{"compound": "KCa2Br5", "space_group": "Immm", "method": "r2SCAN+rVV10", "calculated band gap [eV]": 4.33}
{"compound": "La2Ga3Ge", "space_group": "P-6m2", "method": "r²SCAN", "calculated band gap [eV]": 0.00}
{"compound": "GdInCl6", "space_group": "C2", "method": "HSE", "calculated band gap [eV]": 4.90}
{"compound": "ScAl2B28", "space_group": "P1", "method": "HSE", "calculated band gap [eV]": 0.65}
{"compound": "LiMg4Ru2H13", "space_group": "P63/mmc", "method": "HSE", "calculated band gap [eV]": 4.53}
{"compound": "C38H30Cl2O2P2Ru", "space_group": "P-1", "method": "HSE", "calculated band gap [eV]": 3.92}
{"compound": "NiZrBr6", "space_group": "P-31m", "method": "HSE", "calculated band gap [eV]": 3.41}
{"compound": "Ba3VS5", "space_group": "Pnma", "method": "r2SCAN+rVV10", "calculated band gap [eV]": 0.41}
{"compound": "RbLiHgS2", "space_group": "I-4m2", "method": "r2SCAN+rVV10", "calculated band gap [eV]": 1.50}
{"compound": "C10H8I2N2Pd", "space_group": "C2/c", "method": "HSE", "calculated band gap [eV]": 2.58}
{"compound": "Mg2PuOsO8", "space_group": "Cmmm", "method": "HSE", "calculated band gap [eV]": 1.27}
{"compound": "Mo2Co3Ga", "space_group": "P63/mmc", "method": "r²SCAN", "calculated band gap [eV]": 0.00}
{"compound": "Mg16Al13", "space_group": "Cm", "method": "r²SCAN", "calculated band gap [eV]": 0.00}
{"compound": "CsHIF7", "space_group": "P-1", "method": "HSE", "calculated band gap [eV]": 6.44}
{"compound": "CaNbF6", "space_group": "C2", "method": "r²SCAN", "calculated band gap [eV]": 0.80}
{"compound": "C10H6CdN10O6", "space_group": "C2/c", "method": "HSE", "calculated band gap [eV]": 2.91}
{"compound": "Si2NCl5", "space_group": "P21/c", "method": "HSE", "calculated band gap [eV]": 6.75}
{"compound": "C14H12Br4", "space_group": "P-1", "method": "HSE", "calculated band gap [eV]": 3.15}
{"compound": "Hg2Tl2Te", "space_group": "R-3m", "method": "HSE", "calculated band gap [eV]": 0.00}
{"compound": "CNTSe", "space_group": "P1", "experiment": "Cu2NiSnSe4 (I-4): band gap = 1.1 eV (powder, diffuse reflectance)", "method": "HSE", "calculated band gap [eV]": 1.05}
{"compound": "Co2PdPt6", "space_group": "C2/m", "method": "HSE", "calculated band gap [eV]": 0.00}
{"compound": "beta′-gadolinium molybdate", "method": "r²SCAN", "calculated band gap [eV]": 4.03}
{"compound": "Nb7Te12", "space_group": "C2/m", "method": "HSE", "calculated band gap [eV]": 0.00}
{"compound": "SrMg22Ga6", "space_group": "Fm-3m", "method": "r²SCAN", "calculated band gap [eV]": 0.00}
{"compound": "MnH2P4O12", "space_group": "P21/c", "method": "r2SCAN+U", "calculated band gap [eV]": 4.71}
{"compound": "aluminum monosulfide", "space_group": "C2/m", "method": "HSE", "calculated band gap [eV]": 2.53}
{"compound": "CsUTiSe5", "space_group": "Pmma", "method": "r2SCAN+rVV10", "calculated band gap [eV]": 0.00}
{"compound": "hexagonal ReB2", "space_group": "P63/mmc", "method": "r²SCAN", "calculated band gap [eV]": 0.00}
{"compound": "Y2Sc3Pt4", "space_group": "P21/c", "method": "r²SCAN", "calculated band gap [eV]": 0.00}
{"compound": "TaNi2Zn", "space_group": "Fm-3m", "method": "r²SCAN", "calculated band gap [eV]": 0.00}
{"compound": "C12H19N5O2", "space_group": "P-1", "method": "HSE", "calculated band gap [eV]": 3.53}
{"compound": "Li4Mn3HfS8", "space_group": "R-3m", "method": "HSE", "calculated band gap [eV]": 0.00}